## InBPSb (Pmm2, #25)
PET-OMat-S (machine-learned potential) results
E_f: 0.05 eV per atom

## Ca2PdInN (P4/mmm)
PET-OMat-S (machine-learned potential) results
remark: without LO-TO splitting
maximum zone-center phonon frequency (no LO-TO splitting): 411 cm⁻¹

## ordered In0.25Al0.75N (Amm2, #38)
PET-OMat-S (machine-learned potential) results
cell volume per atom: 11.9 Å3/atom

## BiAg2NaBr6 (R3, #146)
r2SCAN results
cell volume per atom: 30.2 Å3/atom

## wurtzite CdSe (P63mc)
r2SCAN results
cell volume per atom: 28.9 Å3/atom
experimental value: volume = 28.05 Å³/atom (diffraction)

## ordered W0.25Mo0.75S0.25Se1.75 (P3m1, #156)
PET-OMAD-S+D3(BJ) (machine-learned potential) results
cell volume per atom: 18.4 Å3/atom

## CaAg3Ga2 (P6/mmm)
r2SCAN results
ρλ product along [001]: 10.20 10⁻¹⁶ Ω m²

## Al3BN2P2 (P-4m2, #115), +2.4% (001) biaxial strain
LDA results
remark: without LO-TO splitting
maximum zone-center phonon frequency (no LO-TO splitting): 709 cm⁻¹

## MnCaSi2O6 (R-3, #148), uniaxially strained by -3% along [11-20]
LC-ωPBE results
remark: without LO-TO splitting
maximum zone-center phonon frequency (no LO-TO splitting): 1118 cm⁻¹

## Al2InPAs2 (I-4m2, #119), pressurized to 2 GPa
r2SCAN results
volume strain εV: -2.515 %

## Cr3Si-type RhNb3, biaxially strained by +2% in the (111) plane, cell otherwise fixed
r2SCAN results
density of states N(E) averaged over approximately EF ± 0.2 eV: 0.654 states/eV per atom
E_strained − E_unstrained: 19.02 meV atom⁻¹
average of the two in-plane principal stresses (tension taken as positive): 8.566 GPa

## Al2Fe2La2C (C2/m, #12), +1.6% (001) biaxial strain
MS-PBEl results
density of states N(E) averaged over approximately EF ± 0.2 eV: 0.663 states/eV per atom
E_strained − E_unstrained: 4.336 meV atom⁻¹
average of the two in-plane principal stresses (tension taken as positive): 2.256 GPa

## GaAlB3N5 (R3m)
HSEsol results
elastic constant C13: 108.4 GPa
elastic constant C33: 799.4 GPa
elastic constant C44: 141.0 GPa
isotropic Poisson ratio (VRH): 0.245
calculated Vickers hardness (empirical relation): 27.14 GPa
polycrystalline longitudinal sound velocity: 11.11 km/s

## SrCaAu2Sb2 (Cm)
r2SCAN+SOC results
density of states N(E) averaged over approximately EF ± 0.4 eV: 0.240 states/eV per atom

## CoV5 (P4/mmm, #123)
r2SCAN results
density of states N(E) averaged over approximately EF ± 0.2 eV: 1.048 states/eV per atom

## AlLa3O (P4/mmm, #123)
WC results
density of states N(E) averaged over approximately EF ± 0.2 eV: 0.978 states/eV per atom

## Pt3Sb (P63/mmc)
r2SCAN+D3(BJ)+SOC results
computed electronic band gap: 0.00 eV

## LiAuCa (Imm2, #44)
r2SCAN+SOC results
density of states N(E) averaged over approximately EF ± 0.2 eV: 0.446 states/eV per atom

## Al2ZrGe (I4/mmm, #139)
r2SCAN results
compression modulus: 114 GPa

## Pd4TaW (P4/mmm, #123)
LDA results
density of states N(E) averaged over approximately EF ± 0.2 eV: 0.732 states/eV per atom

## MnCuAgSiTe4 (I-4, #82)
HSE06 results
maximum site-projected spin moment: 4.654 μB

## chalcopyrite LiInS2 (I-42d)
PET-OMAD-S (machine-learned potential) results
compression modulus: 38 GPa

## RuPt2 (Cmcm)
HSE06 results
computed electronic band gap: 0.00 eV

## TlLiO (R-3m, #166)
MACE-MPA-0+D3(BJ) (machine-learned potential) results
E_f: -1.35 eV per atom